First-principles data

1. RuWMo2 [Fm-3m], on the lattice of TaWMo2: LDA calculated band gap 0.00 eV
2. MoRu2Al [Fm-3m]: PBEsol calculated band gap 0.00 eV
3. zinc-blende cadmium(II) selenide, +2.4% equibiaxial strain in (111), other strain components zero: rSCAN calculated band gap 0.86 eV; vs measured: unstrained CdSe (zincblende, F-43m): band gap 1.7 eV (300 K)
4. zinc-blende AlP [F-43m], +1.2% biaxial strain in the (001) plane: r2SCAN calculated band gap 1.78 eV; vs measured: unstrained AlP (F-43m): band gap 2.45 eV (300 K, indirect)
5. VNb₂CN₂ [I4mm]: PBEsol calculated band gap 0.00 eV
6. stishovite (SiO2) [P42/mnm], -1% uniaxial strain along [110]: GW (G0W0 from PBE) calculated band gap 8.34 eV; vs measured: unstrained SiO2 (P42/mnm): optical gap 8.75 eV (single crystal, 290 K, optical absorption threshold)
7. zinc-blende CdTe [F-43m], +2.25% biaxial strain in the (111) plane: GW (G0W0 from PBE) calculated band gap 1.24 eV; vs measured: unstrained CdTe (F-43m): band gap 1.5 eV (bulk)
8. TiGe3 [I4/mmm]: rev-vdW-DF2 calculated band gap 0.00 eV
9. ScAlN2 [R-3m], +1.6% biaxial strain in the (0001) plane: HSE06 calculated band gap 1.91 eV
10. fluorite calcium difluoride, -3% equibiaxial strain in (001), other strain components zero: PBEsol calculated band gap 7.48 eV; vs measured: unstrained CaF2 (Fm-3m): band gap 11.92 eV
11. MgPdSb [F-43m], on the lattice of MgNiSb: PBEsol calculated band gap 0.00 eV
12. SnCoV [F4̄3m], same cell size and shape as NbCoSn: PBEsol calculated band gap 0.59 eV
13. B3 zinc(II) oxide, ε_biax = -1% in the (111) plane: HSE06@PBE calculated band gap 2.47 eV; vs measured: unstrained ZnO (zinc blende, F-43m): band gap 3.27 eV
14. AlB3N4 [P-43m]: GW (G0W0 from PBEsol) calculated band gap 5.14 eV
15. GaInPAs [R3m]: PBEsol0 calculated band gap 1.72 eV
16. antifluorite disodium telluride, ε_biax = -1.6% in the (001) plane: PBE calculated band gap 2.05 eV